Simulation summary

Within GGA-PBEsol, Os2HoGe2 [I4/mmm, No. 139] is found to have a volume of 17.5 Å³/atom.
Within GGA-PBEsol, AgCuIrRu [P4mm, No. 99] is found to have a volume of 13.9 Å³/atom.
rutile RuO2 was studied in GFN1-xTB (tight binding), where its volume equals 10.6 Å³/atom. As measured, it has a volume of 10.45 Å³/atom (diffraction).
Within r²SCAN, GeSiO4 [C2221] (+1% biaxial strain in the (010) plane) is found to have a volume of 14.6 Å³/atom.